Task: estimate the r²SCAN result for orthorhombic Ge2 Hf1 O8 Si1 (#35).
Answer: calculated minimum direct band gap 2.999 eV

Task: estimate the GW (G0W0@PBE) result for hexagonal Ge1 Si1 (#187).
Answer: calculated minimum direct band gap 1.109 eV

Task: estimate the LDA result for Sc2H3P3O9 (P63/m) (+1.5% biaxial strain in the (0001) plane, other dimensions held).
Answer: calculated minimum direct band gap 4.478 eV

Q: What does HSE06@PBE give for hexagonal Mo1 S1 Se1 (#187) (-0.75% biaxial strain in the (0001) plane)?
A: The calculated minimum direct band gap is 2.143 eV.

When unstrained BaZrO3 (cubic perovskite, Pm-3m) is measured, the smallest direct gap is 4.86 eV (UV-visible transmittance).
Q: What does PBE give for cubic BaZrO3 (#221) (+4.5% biaxial strain in the (001) plane, other dimensions held)?
A: The calculated minimum direct band gap is 3.088 eV.

As measured, CdZn3O4 (alloy, P63mc) has a band gap of 2.46 eV (film, near-band-edge luminescence).
Q: What does PBEsol give for monoclinic CdZn3O4 (cadmium zinc oxide) (#8) (-2% biaxial strain in the (100) plane)?
A: The calculated minimum direct band gap is 0.211 eV.

Task: estimate the PBE0@PBE result for cubic Li2KInF6 (lithium potassium indium fluoride) (#225).
Answer: calculated minimum direct band gap 7.466 eV

Task: estimate the PBEsol result for ilmenite-type MnSnO3 (remark: doubtful: the gap is so narrow that the bands may be crossed or inverted).
Answer: calculated minimum direct band gap 0.118 eV